Computed values

Compound; Symmetry; System; Functional; Computed smallest direct gap [eV]; experiment
MgZnSc4O8; R3m; -; PBEsol; 3.904; -
rhombohedral YAuSe2; R-3m, rhombohedral; -; HSE06; 3.218; -
rhombohedral Be3ZnS3Se; R3m, rhombohedral; -; BEEF-vdW; 2.585; -
RbAg2AuS2; C2/m; -0.8% biaxial strain in the (010) plane; DD-RSH-CAM+SOC; 3.624; -
monoclinic ordered Cd0.5Zn0.5Se0.25Te0.75; Cm, monoclinic; using the Mg2Zn2SeTe3 cell parameters; r2SCAN; 1.127; -
hexagonal NaZnAs; P-6m2, hexagonal; -; HSE06; 1.007; -
monoclinic Pb6S2SeTe3; C2/m, monoclinic; -; r2SCAN; 0.895; -
LiAgAl2Se4; I-42m; -; HSE06; 2.603; -
trigonal Li3YAs2; P-3m1, trigonal; -; HSE06; 1.817; -
SrZnO2; Pnma; at 8 GPa; rMS-RPBEl; 2.618; SrZnO2 (Pnma): band gap = 3.95 eV (nanostructure, optical absorption edge)
monoclinic Rb2HfCl2Br4; C2/m, monoclinic; -; HISS; 4.962; -
rhombohedral ordered K0.5Li0.5F; R-3m, rhombohedral; -; DD-r2SCANH; 11.88; -
Cs2H2FCl3; Fmm2; +2.4% uniaxial strain along [100]; PBEsol; 4.855; -
Sr3PtO4; I4/mmm; -; PBEsol; 2.330; -
orthorhombic CsAuHgTe2; Cmme, orthorhombic; -; r2SCANh; 1.835; -
fluorite-type SrCl2; -; (001) biaxial strain, ε = -3%; GW (G0W0@PBE); 7.820; unstrained SrCl2 (Fm-3m): band gap = 7.5 eV (Cl K and L2)